Within DD-RSH-CAM, tetragonal CsLi2F3 (space group I4/mmm) is found to have a theoretical band gap of 12.64 eV.
Within PET-OMAD-S (machine-learned potential), rock-salt NbC (space group Fm-3m) (-1% biaxial strain in the (110) plane) is found to have an average volume per atom of 10.9 Å³ per atom. As measured, unstrained NbC (Fm-3m) has a volume of 11.16 Å³/atom (diffraction).
CaSbO2Cl (space group P21/m) (-1% biaxial strain in the (001) plane) was studied in r²SCAN, where its unit cell dimension a equals 6.387 Å, its lattice parameter b equals 3.981 Å, its c equals 7.677 Å, its mass density equals 4.036 g cm⁻³, its average nearest-neighbor distance equals 2.216 Å and its smallest first-neighbour distance of oxygen equals 1.963 Å.
Within r²SCAN, orthorhombic Cd3SSe2 (space group Imm2) is found to have an average volume per atom of 27.6 Å³ per atom.
orthorhombic Be4CdSSe4 (space group Imm2) was studied in r2SCAN+D3(BJ), where its mh* (harmonic average over directions) equals 0.438 m_0.
Within PET-OMat-S (machine-learned potential), hexagonal SrAgBi (space group P63mc) is found to have an average volume per atom of 30.3 Å³ per atom. Experimentally, SrAgBi (P63/mmc) has a volume of 29.10 Å³/atom (diffraction).
Within r²SCAN, KCd2InTe4 (space group I-42m) is found to have a formation energy of -0.63 eV per atom.
Within GGA-PBEsol, trigonal CsNaCdS2 (space group P3m1) (remark: without LO-TO splitting) is found to have a highest-frequency Γ mode without LO–TO splitting of 279 cm⁻¹.
Within DFT-LDA, orthorhombic FeC2 (space group Pmmn) (remark: doubtful: it includes the strain energy of another functional's geometry) is found to have a formation energy of 0.43 eV per atom.
Within HSE, orthorhombic Ti2TaAl3 (space group Cmmm) is found to have a formation energy of -0.41 eV per atom.
Within HISS, Mg2Pt4Pd2B (space group I4/mmm) is found to have a theoretical band gap of 0.00 eV.
Within GGA-PBEsol, orthorhombic La2Zn2Al4SiGe (space group Amm2) is found to have a formation energy of -0.48 eV per atom.
Within GGA-PBEsol, cubic H8PNF2 (space group F-43m) (remark: doubtful: two programs disagree under PBEsol) is found to have a static εr of 45.9.
Within GGA-PBEsol, tetragonal CsNaPdH2 (space group I4mm) ((001) plane strained biaxially by +0.75%) is found to have an average volume per atom of 21.8 Å³ per atom.
Within GGA-PBEsol, tetragonal YHfZr2 (space group P4/mmm) is found to have an electronic DOS in a window of about ±0.2 eV centered on the Fermi energy of 1.520 states/eV per atom, an average vF of 3.595 10⁵ m/s, a modulus of rigidity (Hill average) of 37.02 GPa, an E_VRH of 96.41 GPa, a C11 of 113.1 GPa and a C12 of 66.20 GPa.
rock-salt NaF (space group Fm-3m) was studied in GGA-PBEsol (remark: doubtful; without LO-TO splitting), where its highest-frequency Γ mode without LO–TO splitting equals 250 cm⁻¹. In the lab, it shows a highest zone-centre phonon of 250.5 cm⁻¹.